Calculated properties

Measurements on MgTe (P63mc) find a volume of 32.42 Å³/atom (diffraction). We ran PBEsol on wurtzite magnesium telluride and found that its atomic volume is 33.4 Å^3/atom. Experiment gives ZnSiO3 (C2/c) a volume of 11.05 Å³/atom (diffraction). We ran PBE on ZnSiO₃ (zinc metasilicate) [C2/m] and found that its atomic volume is 10.7 Å^3/atom. We ran PBE+D3(BJ) on HfTeS₂ [P2₁/m] and found that its atomic volume is 22.0 Å^3/atom. When CdZn₄S₅ [R3m] is calculated with Stillinger-Weber (force field), the atomic volume is 20.7 Å^3/atom. When AlGaCuO₄ [Cm] is calculated with PBE, the atomic volume is 10.7 Å^3/atom. When ZrO2 (P21/c) is measured, the volume is 11.74 Å³/atom (diffraction). We ran PBE on anatase-type zirconium(IV) oxide and found that its atomic volume is 14.5 Å^3/atom. When V₂ZnAl [P4/mmm] is calculated with PBE, the atomic volume is 14.0 Å^3/atom. In the lab, AuSn4 (Aea2) shows a volume of 24.84 Å³/atom (diffraction). We ran PET-OMat-S (machine-learned potential) on η-AuSn4 [Ccce] and found that its atomic volume is 26.4 Å^3/atom. Experimentally, ZrSiO4 (I41/a) has a volume of 9.81 Å³/atom (diffraction). We ran r2SCAN+rVV10 on scheelite-type zirconium(IV) silicate and found that its atomic volume is 9.8 Å^3/atom. As measured, CdS (F-43m) has a volume of 24.81 Å³/atom (diffraction). We ran PBEsol on rock salt cadmium monosulfide [Fm3̄m] and found that its atomic volume is 19.7 Å^3/atom. When IrCoSi2 [P21] is calculated with r2SCAN, the atomic volume is 12.0 Å^3/atom. We ran PBE+D3(BJ) on Ga3AlIn2N6 [P31m] and found that its atomic volume is 12.6 Å^3/atom. When La4S5O [Cm] is calculated with MACE-MPA-0 (machine-learned potential), the atomic volume is 25.8 Å^3/atom. When In₂AlGaO₆ [Cm] is calculated with MACE-MPA-0 (machine-learned potential), the atomic volume is 12.5 Å^3/atom. We ran MACE-MPA-0 (machine-learned potential) on CdInAlO4 [Imma] and found that its atomic volume is 12.5 Å^3/atom. Experiment gives AlSb (F-43m) a volume of 28.86 Å³/atom (diffraction). We ran r2SCAN on AlSb (aluminium antimonide) [F4̄3m] and found that its atomic volume is 29.6 Å^3/atom. When AlB2 [P6/mmm] is calculated with PET-OMat-S (machine-learned potential), the atomic volume is 8.6 Å^3/atom. We ran PBEsol on CoNiSi₄ [C2/m] and found that its atomic volume is 12.7 Å^3/atom. We ran SevenNet-l3i5 (machine-learned potential) on TaNbMo₂Ir₄Si₄ [Pm] and found that its atomic volume is 14.8 Å^3/atom. When Fe2CoNi [P4/mmm] is calculated with PBEsol, the atomic volume is 11.1 Å^3/atom. We ran PBEsol on Pb₃SiGe₄ [P4̄3m] and found that its atomic volume is 28.5 Å^3/atom. When B33 HfNi [Cmcm] is calculated with PET-OMAD-S (machine-learned potential), the atomic volume is 15.8 Å^3/atom. When Co2B (I4/mcm) is measured, the volume is 8.85 Å³/atom (diffraction). When Co2B [I4/mcm] is calculated with MACE-MPA-0 (machine-learned potential), the atomic volume is 8.6 Å^3/atom. When Zr₂TiN₃ [Immm] is calculated with MACE-MPA-0 (machine-learned potential), the atomic volume is 11.5 Å^3/atom. We ran PBE+D3(BJ) on Zr2Se3S3 [Pm] and found that its atomic volume is 21.8 Å^3/atom. In experiments on IrO2 (P42/mnm), the volume is 10.68 Å³/atom (diffraction). We ran PBEsol on IrO2 [Pa-3] and found that its atomic volume is 9.6 Å^3/atom. We ran PET-MAD-S 1.6 (machine-learned potential) on Sc5InN6 [Cmmm] and found that its atomic volume is 11.5 Å^3/atom. Experimentally, Na2MgSn (P63/mmc) has a volume of 27.85 Å³/atom (293 K, diffraction). When Na2MgSn [P63/mmc] is calculated with PET-OMAD-S (machine-learned potential), the atomic volume is 27.2 Å^3/atom. When In₂Ga₄PSb₄As [Pm] is calculated with PBE, the atomic volume is 29.2 Å^3/atom. We ran SevenNet-0 (machine-learned potential) on ScTaO₄ (scandium orthotantalate) [Cmc2₁] and found that its atomic volume is 13.1 Å^3/atom. When Hf₂ZrTiWN₅ [Imm2] is calculated with r2SCAN, the atomic volume is 11.0 Å^3/atom. Measurements on SnO2 (P42/mnm) find a volume of 11.97 Å³/atom (diffraction). When rutile SnO2 [P42/mnm] is calculated with PET-OMat-S (machine-learned potential), the atomic volume is 12.6 Å^3/atom.